First-principles data

Ti2FeRu4RhB2 (P4/mbm) / r²SCAN / largest atom-resolved magnetic moment: 3.10 μ_B / magnetization: 0.00 T / unsigned degree of spin polarisation at E_F: 0.00 % / energy gain of the FM state over the most stable alternative spin configuration: -46 meV per magnetic atom [measured: saturation moment per atom = 0.06 μB]
Y16CrMo15O48 (P-1) / r2SCAN+U / largest atom-resolved magnetic moment: 2.40 μ_B / magnetization: 0.00 T / energy gain of the FM state over the most stable alternative spin configuration: -55 meV per magnetic atom
pyroxene CaMnGe2O6 / r2SCAN+U / largest atom-resolved magnetic moment: 4.21 μ_B / magnetization: 0.00 T / energy gain of the FM state over the most stable alternative spin configuration: -8 meV per magnetic atom [measured: ordered moment = 4.17 μB (for Mn, 2 K, neutron powder diffraction)]
Li6Co5(P2O7)4 (P-1) / r2SCAN+U (remark: the magnetic order is undecided) / largest atom-resolved magnetic moment: 2.61 μ_B / magnetization: 0.07 T / energy gain of the FM state over the most stable alternative spin configuration: -1 meV per magnetic atom
tetragonal spinel CuCr2O4 / r²SCAN / largest atom-resolved magnetic moment: 2.30 μ_B / magnetization: 0.00 T / energy gain of the FM state over the most stable alternative spin configuration: -2 meV per magnetic atom [measured: ordered moment = 2.61 μB (for Cr, the total of its ferrimagnetic and antiferromagnetic components, at 2 K, by neutron diffraction, on a powder), net moment = 0.104 μB/atom (at 2 K, by SQUID magnetometry, on a powder)]
CuMgO2 (Cmme) / r²SCAN / largest atom-resolved magnetic moment: 0.55 μ_B / magnetization: 0.00 T / energy gain of the FM state over the most stable alternative spin configuration: -99 meV per magnetic atom
Ag8Hg8FeSb7Se16 (P1) / r2SCAN+rVV10 / largest atom-resolved magnetic moment: 3.59 μ_B / magnetization: 0.00 T / unsigned degree of spin polarisation at E_F: 0.00 % / energy gain of the FM state over the most stable alternative spin configuration: -11 meV per magnetic atom
Eu5Ru2O12 (C2/m) / r²SCAN / largest atom-resolved magnetic moment: 6.01 μ_B / magnetization: 0.00 T / energy gain of the FM state over the most stable alternative spin configuration: -2 meV per magnetic atom
ZrVMo (Imma) / r²SCAN / largest atom-resolved magnetic moment: 0.58 μ_B / magnetization: 0.00 T / unsigned degree of spin polarisation at E_F: 0.00 % / energy gain of the FM state over the most stable alternative spin configuration: -5 meV per magnetic atom
SrLaNiRuO6 (Cm) / r²SCAN / largest atom-resolved magnetic moment: 1.59 μ_B / magnetization: 0.00 T / energy gain of the FM state over the most stable alternative spin configuration: -19 meV per magnetic atom
V5P3N (P6_3/mcm) / r²SCAN / largest atom-resolved magnetic moment: 0.50 μ_B / magnetization: 0.00 T / unsigned degree of spin polarisation at E_F: 0.00 % / energy gain of the FM state over the most stable alternative spin configuration: -4 meV per magnetic atom
TiTa4S10 (R3m) / r²SCAN (remark: the magnetic order is undecided) / largest atom-resolved magnetic moment: 0.31 μ_B / magnetization: 0.10 T / unsigned degree of spin polarisation at E_F: 48 % / energy gain of the FM state over the most stable alternative spin configuration: 0.0 meV per magnetic atom